First-principles data

KI in P63/mmc
functional: PBE+D3(BJ)
calculated E_g (direct): 3.938 eV
expt.: KI (rocksalt, Fm-3m): band gap 6.0 eV

InN6Sc2Y3 in P3m1
functional: HSE
calculated E_g (direct): 2.147 eV

Se5Te4 in P1, ordered P1 structure with 44% unlike-atom pairs
functional: GGA-PBE
remark: doubtful: the gap is so narrow that the bands may be crossed or inverted
calculated E_g (direct): 0.089 eV

K3NaO8S2 in P-3m1, P = 2.5 GPa
functional: GGA-PBEsol
calculated E_g (direct): 5.894 eV

CdSnGe2O7 in C2, -2% uniaxial strain along [100]
functional: LDA
calculated E_g (direct): 1.894 eV

ordered Sn0.25Si0.75O2 in C2, in the unit cell of GeSi3O8
functional: HSE03
calculated E_g (direct): 5.005 eV

ordered Hf0.25Ti0.75O2 in P2, +2% [001] uniaxial strain, lateral dimensions fixed
functional: LDA
calculated E_g (direct): 2.526 eV

cubic Ag2O in Pn-3m
functional: HSE
calculated E_g (direct): 1.192 eV
expt.: band gap 1.2 eV

AlAs2Ga2P in I-4m2, under biaxial strain of +3% in the (001) plane
functional: HSE06@PBE
calculated E_g (direct): 1.344 eV

ordered Hf0.5Zr0.5S2, free-standing 2D crystal, uniaxial strain ε_yy = +2%, y in-plane and ⊥ shortest lattice vector
functional: PBE0@PBE
calculated E_g (direct): 2.922 eV

Mg2STe3Zn2 in Pm, under biaxial strain of +1.6% in the (001) plane
functional: LDA
calculated E_g (direct): 0.442 eV

diamond cubic silicon in Fd-3m, P = 3 GPa
functional: WC
calculated E_g (direct): 2.555 eV
expt.: Si (Fd-3m) at ambient pressure: smallest direct gap 3.34 eV (at zone centre)

tetragonal perovskite PTO, P = 8 GPa
functional: HSE
calculated E_g (direct): 3.132 eV

CsBaClI2 in P4/mmm
functional: HSE06@PBE
calculated E_g (direct): 4.769 eV

GaGeHSr in P3m1, in the unit cell of CaGaGeH
functional: GGA-PBE
calculated E_g (direct): 0.733 eV

yttrium tantalate in P-4m2, P = 16 GPa
functional: PBE0@PBE
calculated E_g (direct): 5.491 eV
expt.: YTaO4 (C2/c) at ambient pressure: band gap 5.0 eV (transmittance)

CdPSe3 in R-3, under biaxial strain of -1% in the (0001) plane
functional: rev-vdW-DF2
calculated E_g (direct): 1.325 eV

perovskite-type RbNbO3 in Amm2, +2% biaxial strain in the (001) plane
functional: r²SCAN
calculated E_g (direct): 3.299 eV

ordered ZnS0.5Se0.5 in R3m
functional: GGA-PBEsol
calculated E_g (direct): 1.416 eV

rock-salt gallium(III) nitride in Fm-3m
functional: GGA-PBE
calculated E_g (direct): 3.078 eV
expt.: GaN (wurtzite, P63mc): band gap 3.51 eV (2 K)

ordered In0.75Ga0.25P in P-4m2, under biaxial strain of +0.8% in the (001) plane
functional: PBE+D3
calculated E_g (direct): 0.678 eV
expt.: In0.75Ga0.25P (P63mc): band gap 1.6 eV (nanostructure, 10 K, photoluminescence assigned to band-to-band emission)

InAlAsSb in R3m, -0.5% uniaxial strain along [0001]
functional: GGA-PBE
remark: doubtful: the gap is so narrow that the bands may be crossed or inverted
calculated E_g (direct): 0.024 eV

Br8CdLi3Na3 in C2/m, under biaxial strain of +1.5% in the (100) plane
functional: HSE06@PBE
calculated E_g (direct): 4.481 eV

AlGa2P3 in P3m1, +2.4% [1-100] uniaxial strain
functional: HSE06@PBE
calculated E_g (direct): 2.580 eV